Calculated properties

Ga5P4Sb (space group I-4m2) (on the lattice of In5P4Sb) was studied in LC-ωPBE, where its calculated band gap equals 4.73 eV. Ag2GeS3 (space group Cc) was studied in DFT-HSE06, where its calculated band gap equals 1.58 eV. Measurements on Ag2GeS3 (Cmc21) find a band gap of 1.98 eV (optical absorption edge). rhombohedral bismuth oxide Bi2O3 (space group R-3c) was studied in DFT-r2SCAN, where its calculated band gap equals 2.54 eV. Experimentally, Bi2O3 (tetragonal) has a band gap of 2.78 eV. orthorhombic intermetallic FeAu5 (space group Cmmm) (cell parameters taken from PdAu5) was studied in DFT-HSE06, where its calculated band gap equals 0.00 eV. NaKTl2Br4 (space group Cmmm) was studied in LAK, where its calculated band gap equals 2.87 eV. Within DFT-HSE06, monoclinic niobium nitride NbN (space group Cm) is found to have a calculated band gap of 0.00 eV. As measured, NbN (Fm-3m) has a band gap of 0 eV (a metal, no gap). Within DFT-HSE06, ZnGa2Se4 (space group I-42m) (on the lattice of ZnIn2Se4) is found to have a calculated band gap of 1.57 eV. As measured, unstrained ZnGa2Se4 (defective stannite, I-42m) has a band gap of 2.32 eV (single crystal, 298 K, optical absorption). Within DD-r2SCANH, cubic intermetallic MgTiRhGa (space group F-43m) is found to have a calculated band gap of 1.07 eV. trigonal indium aluminum nitride InAl2N3 (space group P3m1) was studied in HISS, where its calculated band gap equals 2.87 eV. CaMgTe2 (space group R-3m) was studied in DFT-HSE06, where its calculated band gap equals 2.34 eV. Y2RuNi3 (space group R-3m) was studied in HISS+SOC, where its calculated band gap equals 0.00 eV. hexagonal intermetallic HfTa2 (space group P-6m2) was studied in DFT-HSE06, where its calculated band gap equals 0.00 eV. AgGaTeS (space group I212121) was studied in B1WC, where its calculated band gap equals 1.48 eV. rhombohedral potassium gold antimonide K5AuSb2 (space group R-3m) was studied in DFT-r2SCAN, where its calculated band gap equals 1.35 eV. Within DFT-HSE06, cubic barium thallium tantalum oxide Ba2TlTaO6 (space group Fm-3m) (-1.6% axial strain in the [001] direction) is found to have a calculated band gap of 4.05 eV. orthorhombic BiRbFr2H3F3 (space group Fmm2) was studied in N12, where its calculated band gap equals 2.09 eV.